Calculated properties

compound & space group & case & experiment & method & volume [Å³/atom] \\
\hline
MgPbF$_6$ & P4/mmm & at 1.5 GPa & MgPbF6 (R-3) at ambient pressure: volume = 13.88 Å³/atom (diffraction) & MACE-MPA-0 (machine-learned potential) & 18.3 \\
orthorhombic barium fluoride & - & - & BaF2 (Fm-3m): volume = 19.86 Å³/atom (diffraction) & SevenNet-0 (machine-learned potential) & 18.9 \\
TaInS$_2$ & P6$_3$/mmc & - & - & PET-OMat-S (machine-learned potential) & 21.4 \\
Cs2NaYCl6 & Fm-3m & - & volume = 30.97 Å³/atom (diffraction) & LAK & 30.5 \\
trigonal selenium & - & +1.6% biaxial strain in the (10-10) plane & unstrained Se (P3121): volume = 26.10 Å³/atom (diffraction) & vdW-DF-cx & 24.5 \\
ordered Hf$_{0.5}$Zr$_{0.5}$O$_2$ & Cmmm & - & - & LDA & 12.2 \\
hcp Mg & P63/mmc & +2% biaxial strain in the (0001) plane & unstrained Mg (P63/mmc): volume = 23.79 Å³/atom (diffraction) & PET-OMAD-S (machine-learned potential) & 23.1 \\
HfCoIr$_2$Si$_4$ & Pm & +3% biaxial strain in the (001) plane & - & PBEsol & 14.6 \\